DFT results

[GFN1-xTB (tight binding)] wurtzite beryllium telluride: E − E_ZB = 5.81 meV/atom
[GFN1-xTB (tight binding)] hcp copper: average volume per atom = 14 Å³/atom [measured: Cu (Fm-3m): volume 11.58 Å³/atom (diffraction)]
[LDA] trigonal Co2Ge6Ni (P-3m1), at a pressure of 12 GPa: (V − V_0)/V_0 = -6.693 %
[HSE06] cubic AuI6Na2Y (Fm-3m): calculated smallest direct gap = 2.678 eV
[r2SCAN] tetragonal CaGe2Zn2 (P4/nmm): average DOS within approximately ±0.2 eV of the Fermi level = 0.176 states/eV per atom
[PBEsol] cubic SrTiO3 (Pm-3m), +2.4% uniaxial strain along [111]: average volume per atom = 12 Å³/atom [measured: unstrained SrTiO3 (Pm-3m): volume 11.91 Å³/atom (diffraction)]
[PBE+D3(BJ)] monoclinic ordered InSe0.5S0.5 (Pm), uniaxial [100] strain of -1%: distance from selenium to the furthest atom in its first coordination sphere = 2.649 Å, average lateral strain = 0.282 %
[PBEsol] WTaGeSi3 (P4mm): average volume per atom = 14 Å³/atom